{"formula": "2H-InCuO2", "sg": "P63/mmc", "case": "at 3 GPa", "xc": "DFT (PBE)", "electron band mass [m0]": 0.48}
{"formula": "TiV2N3", "sg": "I4/mmm, no. 139", "xc": "DFT (PBEsol)", "bulk modulus [GPa]": 318}
{"formula": "CoAuCu2Sn4", "sg": "P3m1, no. 156", "case": "-3% [11-20] uniaxial strain", "xc": "r2SCAN meta-GGA", "volume [Å³/atom]": 18.8}
{"formula": "NaAgH2O2", "sg": "P21212, no. 18", "xc": "DFT (PBEsol)", "cell parameter a [angstrom]": 6.394, "cell parameter along the b axis [angstrom]": 6.780, "c [angstrom]": 2.948, "density ρ [g/cc]": 4.284, "mean nearest-neighbor separation [angstrom]": 1.390, "minimum first-shell coordination distance d_min of Na [angstrom]": 2.298}
{"formula": "In3P2Sb", "sg": "P3m1, no. 156", "xc": "AM05", "remark": "doubtful", "Hill shear modulus [GPa]": 23.19, "modulus of elasticity (Hill average) [GPa]": 60.75, "elastic tensor component C11 [GPa]": 85.10, "elastic tensor component C12 [GPa]": 42.44, "elastic tensor component C13 [GPa]": 29.79, "elastic tensor component C33 [GPa]": 104.4}
{"formula": "SnGe", "sg": "Imm2, no. 44", "xc": "r2SCAN meta-GGA", "cell parameter a [angstrom]": 4.324, "cell parameter along the b axis [angstrom]": 4.334, "c [angstrom]": 18.47, "density ρ [g/cc]": 5.509, "mean nearest-neighbor separation [angstrom]": 2.616, "minimum first-shell coordination distance d_min of Sn [angstrom]": 2.650}
{"formula": "VPd3", "sg": "Pm-3m, no. 221", "xc": "DFT-LDA", "remark": "not the ground state", "D(E) averaged from about 0.2 eV below to about 0.2 eV above E_F [states/eV per atom]": 1.210, "average Fermi velocity [10⁵ m/s]": 2.209, "degree of spin polarisation around E_F [%]": 89.00, "largest local magnetic moment (spin contribution) [μ_B]": 1.431}
{"formula": "stumpflite (PtSb)", "case": "(0001) in-plane biaxial strain of +1%", "xc": "r2SCAN meta-GGA", "volume [Å³/atom]": 21.1, "experiment": "unstrained PtSb (P63/mmc): volume = 20.10 Å³/atom (diffraction)"}